Lu4NO3 [Pm-3m] was studied in vdW-DF-C09, where its volume per atom equals 13 Å^3/atom.
Within GGA-PBEsol, the strontium magnesium rhodium oxide Sr2MgRhO6 [R-3] (remark: doubtful: a missing or small moment may come from starting with too little spin, or none) is found to have a density of states N(E) averaged over approximately EF ± 0.2 eV of 0.730 states/eV per atom.
Within r²SCAN, CaTiGe2O7 [C2] (-0.5% biaxial strain in the (001) plane) is found to have a volume per atom of 12 Å^3/atom.
MnCo2Ni9 [P4/mmm] was studied in r²SCAN, where its magnetic moment per atom equals 1.2 μB per atom.
Within HSE, Ti2Ta2Ru2Co3Ni3 [R3m] (remark: doubtful: it includes the strain energy of another functional's geometry) is found to have an enthalpy of formation of 0.0 eV/atom.
Ag2CuNTe4 [P-421m] was studied in LDA (remark: doubtful: it includes the strain energy of another functional's geometry), where its total-energy difference E − E(ordered I-4) equals 3.766 meV atom⁻¹.
Within r²SCAN+D3(BJ), C4H6Cl10Sn4 [P-1] is found to have a computed band gap of 3.2 eV.
Within MACE-MPA-0 (machine-learned potential), intermetallic Fe7Co3 [P3m1] is found to have a volume per atom of 12 Å^3/atom.
In6GaP4As3 [R3m] was studied in GGA-PBEsol, where its enthalpy of formation equals -0.2 eV/atom.
Within GGA-PBEsol, Ga2As2Se3Te3 [P2/m] (-1% uniaxial strain along [010]) is found to have a density of states N(E) averaged over approximately EF ± 0.2 eV of 0.328 states/eV per atom.
Fe4AuGeC2 [P-6m2] was studied in SevenNet-0 (machine-learned potential), where its C44 equals 27.35 GPa, its Poisson's ratio (Voigt–Reuss–Hill average) equals 0.390, its isotropic aggregate VP equals 5.154 km/s, its polycrystalline transverse sound velocity equals 2.191 km/s and its elastic Debye temperature θD equals 328.4 K.
the magnesium scandium selenide MgSc3Se [Cmmm] was studied in r²SCAN, where its ρ_calc equals 3.174 g/cm³, its mean distance to the closest neighbouring atom equals 2.715 Å, its lattice constant a equals 7.011 Å, its b-axis lattice constant equals 14.09 Å, its unit-cell parameter c equals 5.045 Å and its mean distance d_avg of the 6 nearest atoms from the Se site equals 2.548 Å.
ordered Sr0.5Ca0.5O2 [C2] was studied in HSE, where its volume per atom equals 14 Å^3/atom.
CeNF [R-3m] (+5.4% shear strain between [1-100] and [0001]) was studied in r²SCAN (remark: doubtful), where its mh* (harmonic average over directions) equals 1.406 mₑ.
Within HSE, the tantalum vanadium titanium selenide TaVTi2Se8 [P-1] (on the lattice of TaVSn2Se8) is found to have a magnetic moment per atom of 0.2 μB per atom.
Within r²SCAN, intermetallic WZn7 [Fm-3m] is found to have a Poisson's ratio (Voigt–Reuss–Hill average) of 0.308, an isotropic aggregate VP of 4.599 km/s, a polycrystalline transverse sound velocity of 2.423 km/s and an elastic Debye temperature θD of 332.5 K.
beryllia [P42/mnm] (+1% biaxial strain in the (001) plane, other dimensions held) was studied in GGA-PBEsol, where its computed band gap equals 6.9 eV. When unstrained BeO (wurtzite, P63mc) is measured, the band gap is 10.6 eV.
the thallium ruthenium chromium oxide TlRuCrO6 [P-31m] was studied in GGA-PBEsol (remark: doubtful), where its volume per atom equals 12 Å^3/atom.
Ta2O5 [Pmmn] (+1% uniaxial strain along [100]) was studied in LC-ωPBE, where its computed minimum direct band gap equals 9.390 eV. Experiment gives unstrained Ta2O5 (Amm2) a band gap of 4.0 eV (powder, diffuse reflectance).
Within HSE, MgIn2Se2S2 [C2] is found to have a computed minimum direct band gap of 2.351 eV and a mh* (harmonic average over directions) of 0.544 mₑ.
Within HSE, CuAgCdGeSe2Te2 [P1] (+2% uniaxial strain along [010]) is found to have a computed minimum direct band gap of 0.630 eV.
Within MACE-MPA-0 (machine-learned potential), SnGe2O6 [P-31m] is found to have a bulk elastic modulus of 191 GPa.
Within SevenNet-l3i5 (machine-learned potential), the lead tin titanium oxide Pb2SnTiO6 [Fm-3m] is found to have an enthalpy of formation of -1.8 eV/atom.
YScAlIn3Te6 [C2] (C2 order with 47% unlike pairs) was studied in BEEF-vdW (remark: doubtful: it includes the strain energy of another functional's geometry), where its energy per atom referenced to the C2-ordered phase with 40% unlike pairs equals 11.45 meV atom⁻¹.